Simulation summary

Calculations on Re<sub>4</sub>As<sub>6</sub>S<sub>3</sub> (R3m) (uniaxial [11-20] strain of +2%) with MACE-MPA-0 (machine-learned potential) yield an energy relative to the unstrained structure of 2.908 meV atom⁻¹ and an axial stress under uniaxial loading (tensile positive) of 2.368 GPa. With DFT (PBEsol), we obtain for NiAs (nickel monoarsenide) (Cmc2<sub>1</sub>) a formation energy of -0.33 eV per atom. As measured, NiAs (hexagonal, P63/mmc) has a formation enthalpy of -72 kJ/mol (298 K). Calculations on RhPtNi<sub>3</sub>Al<sub>10</sub> (Pm) with DFT (PBE) yield a N(E) within ~0.4 eV of E<sub>F</sub> of 0.400 states/eV per atom. With rigid-ion Morse (force field), we obtain for TiSiO4 (F-43m) (-1.5% biaxial strain in the (001) plane) an atomic volume of 19.8 Å3/atom. With DFT (PBEsol), we obtain for KPbCl<sub>3</sub> (Pm-3m) an atomic volume of 35.0 Å3/atom. With AM05, we obtain for In<sub>4</sub>NPAs<sub>2</sub> (P1) (P1 chemical order, 58% hetero-pairs) a formation energy of -0.08 eV per atom. With r²SCAN+rVV10, we obtain for CdI2 (R-3m) a formation energy of -0.98 eV per atom. When CdI2 (hexagonal) is measured, the formation enthalpy is -203.3 kJ/mol (298 K). With DFT (PBEsol), we obtain for CoAgRu<sub>2</sub> (P6/mmm) a N(E) within ~0.4 eV of E<sub>F</sub> of 1.476 states/eV per atom, a spin polarisation in the vicinity of the Fermi level of -15.37 % and a maximum local spin moment of 2.015 Bohr magnetons. Calculations on Mg2PCl (R3m) with MACE-MPA-0 (machine-learned potential) (remark: without LO-TO splitting) yield a highest-frequency Γ mode without LO–TO splitting of 376 cm⁻¹. Calculations on WVO<sub>4</sub> (I-4m2) with LAK yield a net spin moment of 0.46 Bohr magnetons per atom. With PBE+D3(BJ), we obtain for CdI2-type hafnium(IV) sulfide ((0001)-plane biaxial strain: -0.5%) a lattice parameter a of 3.587 Å, a unit-cell parameter c of 5.758 Å, a mass per unit volume of 6.280 g/cc, a nearest-neighbor distance averaged over all atoms of 2.538 Å, a distance from hafnium to the closest atom in its first coordination shell of 2.538 Å and a longest Hf bond length in the first coordination shell of 2.538 Å. Experimentally, unstrained HfS2 (hexagonal, P-3m1) has a = 3.64 Å and a density of 6.03 g/cm³ (theoretical density). With DFT (PBE), we obtain for TaNb<sub>3</sub>N<sub>4</sub> (P-6m2) (+1.6% strain along [11-20], no Poisson relaxation) a N(E) within ~0.2 eV of E<sub>F</sub> of 0.204 states/eV per atom, an energy relative to the unstrained structure of 4.751 meV atom⁻¹ and an axial stress under uniaxial loading (tensile positive) of 8.973 GPa. Calculations on PbHfO<sub>3</sub> (lead hafnium oxide) (P4mm) with r2SCAN meta-GGA (remark: doubtful) yield a unit-cell parameter c of 4.212 Å. Calculations on Ta<sub>3</sub>NbN<sub>4</sub> (C2) ([010], [100] shear strain component = +2.25%) with rev-vdW-DF2 yield a theoretical bandgap energy of 0.51 eV. With DFT-LDA, we obtain for ThFe<sub>2</sub> (Fd-3m) (spin polarisation off) an atomic volume of 14.8 Å3/atom. When ThFe2 (I4/mmm) is measured, the volume is 26.69 Å³/atom (diffraction). With DFT (PBE), we obtain for GeSi<sub>3</sub> (P2<sub>1</sub>/m) (pressurized to 3 GPa) a lattice parameter a of 6.363 Å, a unit-cell parameter b of 3.852 Å, a unit-cell parameter c of 6.668 Å, a mass per unit volume of 3.188 g/cc, a nearest-neighbor distance averaged over all atoms of 2.353 Å and a distance from germanium to the closest atom in its first coordination shell of 2.374 Å.